First-principles data

[SevenNet-l3i5+D3(BJ) (machine-learned potential)] ordered Hf0.5Ti0.5Cl4 in P2 (remark: without LO-TO splitting): highest-frequency Γ mode without LO–TO splitting = 416 cm^-1
[DFT (PBEsol)] cubic perovskite lanthanum aluminate, (001) biaxial strain, ε = +2.4% (remark: without LO-TO splitting): highest-frequency Γ mode without LO–TO splitting = 734 cm^-1
[PET-OMat-S (machine-learned potential)] Hf4Ti2SiGeO16 in P-4m2 (remark: without LO-TO splitting): highest-frequency Γ mode without LO–TO splitting = 962 cm^-1
[PET-OMat-S (machine-learned potential)] MgAs2TiS6 in R3 (remark: without LO-TO splitting): highest-frequency Γ mode without LO–TO splitting = 363 cm^-1
[DFT (PBE)] 4H-germanium, (0001) biaxial strain, ε = +2.25% (remark: without LO-TO splitting): highest-frequency Γ mode without LO–TO splitting = 269 cm^-1 [experiment: unstrained Ge (diamond type, Fd-3m): highest zone-centre phonon 301 cm⁻¹ (Raman scattering)]
[PBE+D3(BJ)] 1T-tantalum diselenide in P-3m1, (0001) biaxial strain, ε = -1% (remark: without LO-TO splitting): highest-frequency Γ mode without LO–TO splitting = 272 cm^-1
[SevenNet-0 (machine-learned potential)] Ba1 Hf1 O7 Ti2 in Imma (remark: without LO-TO splitting): highest-frequency Γ mode without LO–TO splitting = 934 cm^-1
[DFT (PBEsol)] cubic K3Bi in Fm-3m, -1% uniaxial strain along [110] (remark: without LO-TO splitting): highest-frequency Γ mode without LO–TO splitting = 113 cm^-1
[DFT-LDA] B1 N3 Sc2 in P-3m1 (remark: without LO-TO splitting): highest-frequency Γ mode without LO–TO splitting = 762 cm^-1
[DFT (PBEsol)] rutile SnO2 in P42/mnm, +2.4% biaxial strain in the (001) plane (remark: without LO-TO splitting): highest-frequency Γ mode without LO–TO splitting = 693 cm^-1 [experiment: unstrained SnO2 (rutile (cassiterite), P42/mnm): highest zone-centre phonon 773 cm⁻¹ (Raman)]
[DFT (PBEsol)] AlP (aluminum phosphide) in Pa-3 (remark: without LO-TO splitting): highest-frequency Γ mode without LO–TO splitting = 425 cm^-1
[MACE-MPA-0+D3(BJ) (machine-learned potential)] C6 Si5 Sn1 in P3m1 (remark: without LO-TO splitting): highest-frequency Γ mode without LO–TO splitting = 863 cm^-1
[DFT-LDA] Bi1 Cs2 F6 In1 in Fm-3m (remark: without LO-TO splitting): highest-frequency Γ mode without LO–TO splitting = 428 cm^-1
[PET-OMat-S (machine-learned potential)] Al2 In1 N6 Y3 in P31m (remark: without LO-TO splitting): highest-frequency Γ mode without LO–TO splitting = 667 cm^-1
[PET-OMat-S (machine-learned potential)] Hf1 Si4 Ti1 V2 in Pm (remark: without LO-TO splitting): highest-frequency Γ mode without LO–TO splitting = 466 cm^-1
[DFT (PBEsol)] B1 Li1 O4 Si1 in I-4 (remark: without LO-TO splitting): highest-frequency Γ mode without LO–TO splitting = 975 cm^-1